* Re1 S8 Ta2 W1 (Pmm2, #25), under biaxial strain of -1% in the (010) plane: DFT (LDA) calculated band gap Eg 0.00 eV
* ordered GeS0.25Se0.75 (Pm, #6), -1.5% uniaxial deformation along [010]: HSE06@PBE (remark: doubtful: the step to a band edge, which was taken from another method's bands, may not hold here) calculated band gap Eg 1.29 eV; vs experimental value: GeS0.25Se0.75 (alloy, Pnma): band gap 1.27 eV (nanostructure, diffuse reflectance)
* ordered Ga0.25Al0.75Sb0.5As0.5 (Pm, #6): HSE06@PBE calculated band gap Eg 1.00 eV
* As1 N2 Sb1, nanosheet, +2.25% equibiaxial in-plane strain: LAK calculated band gap Eg 2.24 eV
* Ge2TeSe (Pmc21), +1.2% biaxial strain in the (001) plane: hybrid DFT (HSE06) calculated band gap Eg 1.05 eV
* Al2 In1 N1 P2 (I-4m2, #119), at the lattice parameters of InAl2NAs2: DFT (r2SCAN) calculated band gap Eg 0.57 eV
* ordered In0.5Ga0.5N (P-4m2, #115), +1.5% uniaxial deformation along [001]: GW (G₀W₀@PBE) calculated band gap Eg 0.84 eV; vs experimental value: In0.5Ga0.5N (alloy, wurtzite, P63mc): band gap 1.75 eV (film, 295 K, optical absorption)
* ordered K3Ta0.5Nb0.5S8 (C2, #5): HSE06@PBE calculated band gap Eg 1.93 eV
* ordered Zn0.5Hg0.5S0.5Te0.5 (Pmm2, #25): SCAN calculated band gap Eg 0.00 eV
* ordered GaTe0.5Se0.5 (P-6m2, #187), at p = 3 GPa: GW (G₀W₀@PBE) (remark: doubtful: the step to a band edge, which was taken from another method's bands, may not hold here) calculated band gap Eg 0.64 eV; vs experimental value: GaTe0.5Se0.5 (alloy, monoclinic, C2/m): band gap 1.8 eV (nanostructure, photoluminescence)
* O6 Si1 Ti2 (C2, #5), -1% uniaxial deformation along [001]: DFT (PBE) calculated band gap Eg 3.59 eV
* strontium titanate (P4mm, #99), under biaxial strain of +0.8% in the (001) plane: GW (G₀W₀@LDA) calculated band gap Eg 3.37 eV; vs experimental value: unstrained SrTiO3 (cubic perovskite, Pm-3m): band gap 3.25 eV
* Sc4Al3N7 (R3m): DFT (r2SCAN) calculated band gap Eg 0.68 eV
* Al2 C3 Zr5 (R-3m, #166): vdW-DF-cx calculated band gap Eg 0.00 eV
* La1 O6 Rb1 Sr1 W1 (F-43m, #216): DFT (PBE) calculated band gap Eg 2.59 eV
* ordered Ga0.75In0.125Al0.125N (P-42m, #111), under biaxial strain of -1% in the (001) plane: HSE06@PBE calculated band gap Eg 2.80 eV
* AlBNSb (P-6m2): hybrid DFT (HSE06) (remark: doubtful: the step to a band edge, which was taken from another method's bands, may not hold here) calculated band gap Eg 0.30 eV
* hexagonal boron nitride, under biaxial strain of +1.5% in the (0001) plane: GFN1-xTB (tight binding) calculated band gap Eg 3.21 eV; vs experimental value: unstrained BN (hexagonal, P63/mmc): band gap 6.0 eV
* Al5 Co1 Rh4 (P4/m, #83): DFT (PBEsol) calculated band gap Eg 0.00 eV
* molybdenum disulfide, nanosheet, +1.6% equibiaxial in-plane strain: DFT (r2SCAN) calculated band gap Eg 1.29 eV
* Si2 Ti1 V1 (P2_1/m, #11): SCAN calculated band gap Eg 0.00 eV
* ordered MgS0.5Se0.5 (P4/mmm, #123), +0.75% uniaxial deformation along [110]: WC calculated band gap Eg 2.14 eV
* ordered W0.5Mo0.5S0.5Se1.5 (P3m1, #156), under biaxial strain of -0.75% in the (0001) plane: GW (G₀W₀@PBE) calculated band gap Eg 1.16 eV
* CoNi3Si8 (C2/m), +0.75% biaxial strain in the (010) plane: DFT (PBE) calculated band gap Eg 0.00 eV
* ordered Sn0.25Si0.75 (Pmn2_1, #31), +5.4% shear deformation between [010] and [100]: DFT (PBEsol) calculated band gap Eg 0.00 eV
* Ag5AsS4 (Cmc21): TPSS calculated band gap Eg 0.84 eV
* ordered InGa0.5Al0.5O3 (P-6m2, #187): SCAN calculated band gap Eg 2.38 eV
* ordered Sn0.5Ge0.5S0.5Se0.5 (Pm, #6): HSE06@PBE calculated band gap Eg 1.13 eV
* Ge2 Se2 Sn1 Te1 (I4/mmm, #139): DFT (r2SCAN) calculated band gap Eg 0.00 eV
* Al2 B3 N6 Sc1 (P31m, #157): hybrid DFT (HSE06) calculated band gap Eg 4.93 eV
* monoclinic HfO2 (P21/c), at 9 GPa: HSE06@PBE calculated band gap Eg 6.27 eV; vs experimental value: HfO2 (monoclinic, P21/c) at ambient pressure: band gap 6.0 eV (approximate)
* ordered Sn0.5Ge0.5Se (R-3m, #166), (0001) biaxial strain, ε∥ = +1%, ε⊥ = 0: DFT (PBE) calculated band gap Eg 0.00 eV